MnRhSb (F-43m): theory against experiment

Volume
- calculated, BEEF-vdW: 19.34 Å³/atom
- calculated, SevenNet-0 (machine-learned potential): 18.97 Å³/atom
- calculated, r2SCAN+rVV10: 18.7 Å³/atom
- calculated, LAK: 19.97 Å³/atom
- calculated, r2SCAN meta-GGA: 18.92 Å³/atom
- calculated, SevenNet-l3i5 (machine-learned potential): 19.03 Å³/atom
- calculated, HSE03: 19.22 Å³/atom
- calculated, HSE06 hybrid DFT: 19.16 Å³/atom
- calculated, DFT (PBEsol): 18.05 Å³/atom
- calculated, DFT (PBE): 18.92 Å³/atom
- lab: 19.34 Å³/atom (diffraction)

Net moment
- calculated, PBEsol+SOC: 1.118 μB/atom
- calculated, DFT (PBE): 1.123 μB/atom
- calculated, WC: 1.116 μB/atom
- calculated, LAK: 1.222 μB/atom
- calculated, vdW-DF2: 1.057 μB/atom
- calculated, DFT (PBEsol): 1.067 μB/atom
- calculated, r2SCAN meta-GGA: 1.223 μB/atom
- calculated, BEEF-vdW: 1.171 μB/atom
- calculated, HSE03: 1.321 μB/atom
- calculated, r2SCAN+rVV10: 1.218 μB/atom
- calculated, mBEEF: 1.263 μB/atom
- calculated, AM05: 1.123 μB/atom
- calculated, DFT-LDA: 1.033 μB/atom
- calculated, HSE06 hybrid DFT: 1.307 μB/atom
- lab: 1.21 μB (saturation moment per atom, C1_b half-Heusler)

Lattice constant a
- calculated, r2SCAN meta-GGA: 6.101 Å
- calculated, DFT (PBEsol): 6.005 Å
- lab: 6.145 Å (diffraction)
- lab: 6.152 Å (C1_b half-Heusler, 298 K)